Formula; Symmetry; System; lab value; Method; Remark; Result
intermetallic HfNi3Be2; Imma; -; -; r2SCAN meta-GGA; -; enthalpy of formation -0.47 eV per atom
PH2Cl; P21/c; -; -; r²SCAN+D4; -; volume per atom 17.0 Å^3/atom
perovskite rubidium manganese fluoride; Pm-3m; -; bulk modulus = 67 GPa (from the measured elastic constants of Rousseau et al. 1974); r²SCAN+U; -; bulk modulus 69 GPa
hafnium nickel antimonide (Hf3Ni3Sb4); Amm2; -; -; r²SCAN+rVV10; -; bulk modulus 102 GPa
intermetallic LiGdPdPb6; R3m; -; -; r2SCAN meta-GGA; -; volume per atom 29.0 Å^3/atom
low-temperature clinopyroxene VLiSi2O6; -; -; -; r²SCAN+U; -; "mass per unit volume 3.38 g/cc; E_compound − E_competing phases -15 meV atom⁻¹"
Ca3SbN; Pm-3m; -; -; diffusion Monte Carlo on cohesion (with LDA's fixed nodes); -; E_coh (DMC) 3.83 eV per atom
marcasite LiO2; Pnnm; species: O2, start: crystal; -; r²SCAN+rVV10; the crystal is unstable; energy cost of O2 loss -0.04 eV per molecule
intermetallic K2LiYBi2; P-4m2; -; -; PBEsol's bands and phonons, by Fröhlich's formula; -; larger of the electron and hole Fröhlich coupling constants 2.5
cesium thallium fluoride (CsTlF3); R-3; -; -; r²SCAN+rVV10; -; "mass per unit volume 6.17 g/cc; E_compound − E_competing phases 1 meV atom⁻¹; cohesive energy 3.64 eV per atom"
lutetium bismuth oxide (LuBiO); P4/nmm; -; -; HSE06 hybrid DFT; -; "mass per unit volume 10.11 g/cc; E_compound − E_competing phases 168 meV atom⁻¹"
titanium vanadium oxide (TiVO4); P212121; -; -; r²SCAN+U; -; computed band gap 0.64 eV